DFT results

FeGaSi [F-43m] (on the lattice of FeGaGe) was studied in HSEsol (remark: doubtful: the cells may be in different spin or electronic states, so their differences needn't come from the stated change; without LO-TO splitting), where its highest zone-center phonon frequency equals 315 cm⁻¹. 2H-CuAlO2 [P63/mmc] was studied in HSEsol (remark: without LO-TO splitting), where its highest zone-center phonon frequency equals 887 cm⁻¹. Experiment gives CuAlO2 (delafossite, R-3m) a highest zone-centre phonon of 767 cm⁻¹ (powder, Raman spectroscopy). CsRb₂TeF [#123] was studied in PBEsol (remark: without LO-TO splitting), where its highest zone-center phonon frequency equals 197 cm⁻¹. Within r²SCAN, In₄AsPSb₂ [#8] (+3.6% [010]/[100] shear strain) (remark: without LO-TO splitting) is found to have a highest zone-center phonon frequency of 301 cm⁻¹. Zr₂CSb [#194] was studied in SevenNet-l3i5 (machine-learned potential) (remark: without LO-TO splitting), where its highest zone-center phonon frequency equals 508 cm⁻¹. PtPd₂ [#63] (uniaxially strained by -4.5% along [001]) was studied in r²SCAN (remark: without LO-TO splitting), where its highest zone-center phonon frequency equals 217 cm⁻¹. AuAgIn₃Sn [#25] was studied in r²SCAN (remark: without LO-TO splitting), where its highest zone-center phonon frequency equals 146 cm⁻¹. Pb₂HfSnO₆ [#44] (at the lattice parameters of Pb₂HfTiO₆) was studied in PBEsol (remark: without LO-TO splitting), where its highest zone-center phonon frequency equals 881 cm⁻¹. Within PBEsol, C11b MoGe₂ (+1.5% [001]/[100] shear strain) (remark: without LO-TO splitting) is found to have a highest zone-center phonon frequency of 265 cm⁻¹. Ag₂HgPbTe₄ [#121] was studied in LDA (remark: without LO-TO splitting), where its highest zone-center phonon frequency equals 160 cm⁻¹. Within PET-MAD-S 1.6+D3(BJ) (machine-learned potential), Ga₃Al₄As₇ [#119] (remark: without LO-TO splitting) is found to have a highest zone-center phonon frequency of 398 cm⁻¹. TaTi3C4 [Pm-3m] was studied in MACE-MPA-0 (machine-learned potential) (remark: without LO-TO splitting), where its highest zone-center phonon frequency equals 599 cm⁻¹.